First-principles data

PBEsol gives orthorhombic Al$_6$Ru$_2$Nb [Fmmm, No. 69] a lattice constant a of 4.518 Å, a lattice constant b of 8.578 Å, a lattice constant c of 13.59 Å, a density of 5.763 g/cm³ and a mean distance to the nearest neighbour of 2.602 Å. HSE06 predicts that monoclinic ordered Cd$_{0.8}$Hg$_{0.2}$S$_{0.4}$Te$_{0.6}$ [Cm, No. 8] has a lattice constant a of 23.17 Å, a lattice constant b of 4.455 Å, a lattice constant c of 6.264 Å, a density of 5.853 g/cm³, a mean distance to the nearest neighbour of 2.640 Å and a β of the conventional cell of 105.7 °. HSE06+D3 gives cubic silicon tetrachloride [I$\bar{4}$3m, No. 217] (at 1 GPa) a lattice constant a of 6.731 Å, a density of 1.850 g/cm³, a mean distance to the nearest neighbour of 2.011 Å, a shortest distance from Cl to its first shell of neighbours of 2.011 Å, a longest distance from Cl to its first shell of neighbours of 2.011 Å and a change in volume of -16.88 %. Measurements on SiCl4 (phase not stated) at ambient pressure find a density of 1.9 g/cm³ (solid). r2SCAN predicts that trigonal GaAg$_2$Mg$_6$ [P$\bar{3}$m1, No. 164] has a lattice constant a of 4.772 Å, a lattice constant c of 8.817 Å, a density of 4.118 g/cm³ and a mean distance to the nearest neighbour of 2.802 Å. r2SCAN predicts that TiNbC2 [P4/mmm] has a lattice constant a of 3.123 Å, a lattice constant c of 4.408 Å, a density of 6.366 g/cm³ and a mean distance to the nearest neighbour of 2.204 Å. PBEsol predicts that hexagonal CoPu$_2$ [P$\bar{6}$2m, No. 189] (+3.6% biaxial strain in the (0001) plane) has a lattice constant a of 7.181 Å, a lattice constant c of 3.896 Å, a density of 15.66 g/cm³, a mean distance to the nearest neighbour of 2.761 Å, a shortest distance from Pu to its first shell of neighbours of 2.673 Å and a longest distance from Pu to its first shell of neighbours of 3.766 Å. When unstrained CoPu2 (Fe2P type, P-62m) is measured, the density is 14 g/cm³ (X-ray). When unstrained CoPu2 (P-62m) is measured, a = 7.902, c = 3.549 Å (X-ray diffraction). r2SCAN predicts that Hf2Ge [I4/mcm] (-0.8% biaxial strain in the (110) plane) has a lattice constant a of 6.587 Å, a lattice constant c of 5.252 Å, a density of 12.52 g/cm³, a mean distance to the nearest neighbour of 2.752 Å, a shortest distance from Hf to its first shell of neighbours of 2.807 Å and a longest distance from Hf to its first shell of neighbours of 3.546 Å. Experimentally, unstrained Hf2Ge (I4/mcm) has a = 6.596, c = 5.291 Å (polycrystal, X-ray powder diffraction). r2SCAN predicts that gamma-Ti3O5 [C2/c] (-1.2% uniaxial strain along [100]) has a lattice constant a of 9.983 Å, a lattice constant b of 5.059 Å, a lattice constant c of 7.218 Å, a density of 4.386 g/cm³, a mean distance to the nearest neighbour of 1.945 Å and a shortest distance from Ti to its first shell of neighbours of 1.882 Å. Experiment gives Ti3O5 (C2/c) a = 10.115, b = 5.074, c = 7.182 Å (on the paper's own axes). Experiment gives unstrained Ti3O5 (γ, monoclinic, C2/c) a density of 4.35 g/cm³ (X-ray density). r2SCAN gives SrNbPO2 [P4/mmm] a lattice constant a of 4.075 Å, a lattice constant c of 5.004 Å, a density of 4.867 g/cm³ and a mean distance to the nearest neighbour of 2.299 Å. r2SCAN gives Ni5LiP [P4/mmm] (+3% uniaxial strain along [110]) a lattice constant a of 3.592 Å, a lattice constant c of 6.066 Å, a density of 7.035 g/cm³, a mean distance to the nearest neighbour of 2.295 Å, a shortest distance from Ni to its first shell of neighbours of 2.214 Å and a longest distance from Ni to its first shell of neighbours of 2.575 Å. HSE06+D3 gives monoclinic C$_8$H$_8$Br$_4$ [P2$_1$/c, No. 14] (+1.5% biaxial strain in the (001) plane) a lattice constant a of 6.758 Å, a lattice constant b of 12.79 Å, a lattice constant c of 8.485 Å, a density of 2.493 g/cm³, a mean distance to the nearest neighbour of 1.298 Å and a shortest distance from H to its first shell of neighbours of 1.088 Å. In the lab, C8H8Br4 (P21/c) shows a = 6.603 Å (173 K, X-ray diffraction, on the paper's own axes). HSE06 gives trigonal BiMgRbCl$_6$ [P312, No. 149] (at 4.5 GPa) a lattice constant a of 6.730 Å, a lattice constant c of 6.152 Å, a density of 3.657 g/cm³, a mean distance to the nearest neighbour of 2.546 Å, a shortest distance from Mg to its first shell of neighbours of 2.458 Å and a longest distance from Mg to its first shell of neighbours of 2.458 Å. r2SCAN predicts that tetragonal AgPt$_2$Cr [P4/mmm, No. 123] has a lattice constant a of 2.796 Å, a lattice constant c of 7.786 Å, a density of 15.01 g/cm³ and a mean distance to the nearest neighbour of 2.690 Å. r2SCAN predicts that Be2Hf [P6/mmm] (+0.75% uniaxial strain along [11-20]) has a lattice constant a of 3.785 Å, a lattice constant c of 3.155 Å, a density of 8.305 g/cm³, a mean distance to the nearest neighbour of 2.351 Å, a shortest distance from Be to its first shell of neighbours of 2.181 Å and a longest distance from Be to its first shell of neighbours of 2.194 Å. Experiment gives unstrained Be2Hf (AlB2 type, P6/mmm) a = 3.787, c = 3.159 Å. Experiment gives unstrained Be2Hf (P6/mmm) a density of 8.322 g/cm³ (X-ray density). HSE06 predicts that trigonal GaFeRbF$_6$ [P312, No. 149] has a lattice constant a of 5.408 Å, a lattice constant c of 6.033 Å, a density of 3.533 g/cm³, a mean distance to the nearest neighbour of 2.028 Å, a shortest distance from Rb to its first shell of neighbours of 2.846 Å and a longest distance from Rb to its first shell of neighbours of 2.846 Å. r2SCAN gives orthorhombic CuLa$_3$ [Pnma, No. 62] (+1.5% biaxial strain in the (001) plane) a lattice constant a of 7.255 Å, a lattice constant b of 10.64 Å, a lattice constant c of 6.626 Å, a density of 6.236 g/cm³, a mean distance to the nearest neighbour of 2.998 Å and a shortest distance from Cu to its first shell of neighbours of 2.991 Å.